## Sc2TaNbO8 (space group P2, #3), +6.75% shear strain between [010] and [100]
r2SCAN results
mean electron effective mass: 2.27 m_e

## Al4Te2SeS (space group P3m1)
LDA results
hole mass (harmonic mean over directions): 0.357 m_e

## Al4NSb3 (space group Cmmm)
LDA results
remark: doubtful: it relaxed to a cell whose proportions differ from the given one's by over 8%
formation energy: 0.27 eV/atom

## Hf3V2Se8Te2 (space group P3m1, #156), +1.5% uniaxial strain along [1-100]
PBE+D3(BJ) results
mean transverse strain: -0.340 %

## Na4Mn4PAs3 (space group P4mm), +1.6% biaxial strain in the (100) plane
LDA results
calculated band gap: 0.18 eV

## W4S5Te3 (space group Pm, #6)
vdW-DF-cx results
calculated smallest direct gap: 1.182 eV

## Nb2Pt3Co3 (space group P-4m2)
r2SCAN results
remark: doubtful: it includes the strain energy of another functional's geometry
formation energy: -0.32 eV/atom

## Eu2WB2 (space group P42/mnm)
PBE+U results
lattice constant a: 6.099 Å
lattice constant c: 11.23 Å

## marcasite FeS2 (space group Pnnm)
LDA results
lattice constant a: 4.348 Å
lattice constant b: 5.309 Å
lattice constant c: 3.327 Å
density: 5.188 g/cm³
mean distance to the nearest neighbour: 2.181 Å
shortest distance from Fe to its first shell of neighbours: 2.181 Å
observed: a = 4.445, b = 5.425, c = 3.386 Å (diffraction, on the paper's own axes), density = 4.9 g/cm³ (marcasite, specific gravity)

## Ga2Al4PAs5 (space group P3m1), +1.2% shear strain between [0001] and [1-100]
PBEsol results
mean distance to the nearest neighbour: 2.430 Å
shortest distance from P to its first shell of neighbours: 2.381 Å
longest distance from P to its first shell of neighbours: 2.412 Å

## h-BN (space group P63/mmc)
LDA results
mean electron effective mass: 0.50 m_e

## PbLaScO4 (space group I4mm, #107), +3% uniaxial strain along [001]
PBE results
mean electron effective mass: 0.42 m_e

## Ag2NiGaF7 (space group Imma)
PBE+U results
volume: 13.7 Å³/atom

## CdHfO3 (space group C2/m, #12)
mBJ results
calculated smallest direct gap: 4.800 eV

## Co2AlO4 spinel
PET-OMat-S (machine-learned potential) results
volume: 10.0 Å³/atom

## MgCdB4H16 (space group Cmm2)
PBEsol results
formation energy: -0.10 eV/atom

## ZrNb3Si4 (space group Pmm2, #25)
PBEsol results
density: 6.287 g/cm³
mean distance to the nearest neighbour: 2.603 Å
lattice constant a: 3.609 Å
lattice constant b: 7.573 Å
lattice constant c: 4.661 Å
mean distance from the Nb site to its first shell of neighbours: 2.837 Å

## BaAu2 (space group P6/mmm, #191)
PBE results
lattice constant a: 4.870 Å
lattice constant c: 4.248 Å
density: 10.11 g/cm³
mean distance to the nearest neighbour: 3.049 Å
observed: a = 4.804, c = 4.119 Å (diffraction)

## SnCdS2 (space group P4/mmm, #123)
LDA results
volume: 21.1 Å³/atom

## LiOH (space group P4/nmm, #129), -1.5% uniaxial strain along [100]
GW (G₀W₀@PBE) results
calculated band gap: 7.51 eV

## Zr3Si3N8 (space group Imm2, #44)
PBE results
lowest optical phonon at the zone centre (negative if imaginary): -76.79 cm⁻¹
mean electronic relative permittivity: 7.848

## MgRh6P4 (space group P-6m2, #187)
MACE-MPA-0 (machine-learned potential) results
volume: 14.1 Å³/atom
observed: volume = 13.69 Å³/atom (diffraction)

## PtPd2 (space group I4/mmm)
PBE results
volume: 15.4 Å³/atom

## Li4YNbN4 (space group P2/m, #10)
PBEsol results
hole mass (harmonic mean over directions): 0.488 m_e